Calculated properties

At the SCAN+rVV10 level, ST12 carbon shows a volume per atom of 5.6 Å3/atom. In experiments on C (Fd-3m), the volume is 5.67 Å³/atom (diffraction).

At the PBEsol level, hexagonal yttrium nitride Y2N (space group P6_3mc) shows an electronic DOS in a window of about ±0.2 eV centered on the Fermi energy of 1.033 states/eV per atom.

According to MACE-MPA-0 (machine-learned potential), orthorhombic cesium copper germanide Cs3CuGe4 (space group Pmmn) has an incompressibility of 18 GPa.

At the HSE06 level, tetragonal CeAsSb (space group P4/nmm) shows a shear modulus (VRH average) of 48.19 GPa, an E_VRH of 121.4 GPa, an elastic tensor component C11 of 156.0 GPa, an elastic tensor component C12 of 78.77 GPa, an elastic tensor component C13 of 40.71 GPa and an elastic tensor component C33 of 134.7 GPa.

According to PET-OMat-S (machine-learned potential), tetragonal aluminum gold phosphide AlAu5P (space group P4/mmm) has a shear modulus (VRH average) of 12.30 GPa, an E_VRH of 35.61 GPa, an elastic tensor component C11 of 142.7 GPa, an elastic tensor component C12 of 95.68 GPa, an elastic tensor component C13 of 107.9 GPa and an elastic tensor component C33 of 118.3 GPa.

At the HSE06 level, tetragonal SrTiO3 (space group I4/mcm) (+1.5% biaxial strain in the (110) plane) shows an a-axis length of 5.526 Å, a length of lattice vector c of 7.917 Å, a density of 5.042 g/cm3, a mean nearest-neighbour (NN) spacing of 2.106 Å, a shortest O–X distance (X in the first shell) of 1.932 Å and a d_max from O to its first coordination shell of 1.979 Å. Experimentally, unstrained SrTiO3 (I4/mcm) has a = 5.511, c = 7.796 Å (diffraction). Experimentally, unstrained SrTiO3 (Pm-3m) has a density of 5.13 g/cm³ (synthetic).

At the r²SCAN level, LiAl2B6 (space group P6/mmm) shows a volume per atom of 8.3 Å3/atom.

At the r2SCAN+D4+SOC level, monoclinic InAl3N3Sb (space group Cm) (remark: doubtful: it includes the strain energy of another functional's geometry) shows a formation energy from the elements of -0.77 eV per atom.

According to HSE06, Zn2OCl2 (space group Fddd) (+0.5% uniaxial strain along [001]) has an a-axis length of 6.611 Å, a cell length b of 9.977 Å, a length of lattice vector c of 10.58 Å, a density of 4.144 g/cm3, a mean nearest-neighbour (NN) spacing of 2.174 Å and a shortest Cl–X distance (X in the first shell) of 2.441 Å.

At the HSE12+SOC level, tetragonal Ni-Pd-Cu-In compound Ni2PdCuIn8 (space group P422) shows a volume per atom of 19.3 Å3/atom.

At the r2SCAN+D3(BJ) level, monoclinic niobium molybdenum telluride Nb2MoTe6 (space group C2/m) (biaxially strained by -0.5% in the (100) plane) shows a calculated band gap of 0.00 eV.

According to MACE-MPA-0 (machine-learned potential), hexagonal strontium aluminum phosphide SrAl2P2 (space group P6_3/mmc) has a formation energy from the elements of -0.71 eV per atom.